First-principles data

PBEsol gives CdZnSSe in R3m a calculated band gap of 1.1 eV. In experiments on Cd0.5Zn0.5S0.5Se0.5 (wurtzite, P63mc), the band gap is 2.45 eV (film, 300 K, optical transmission).